First-principles data

Ba2CuO2F2 (I4/mmm), at 4 GPa
functional: SevenNet-l3i5 (machine-learned potential)
volume: 15.8 Å³/atom

C7H3IN4 (P2_1), at 3 GPa
functional: r²SCAN+D3(BJ)
calculated smallest direct gap: 2.575 eV

hexagonal close-packed Ru, -0.8% biaxial strain in the (0001) plane
functional: GFN1-xTB (tight binding)
volume: 13.9 Å³/atom
experiment: unstrained Ru (P63/mmc): volume 13.57 Å³/atom (diffraction)

Ru7Pt (P4/mmm)
functional: DFT-LDA
remark: doubtful
refractive index at 589 nm: 3.321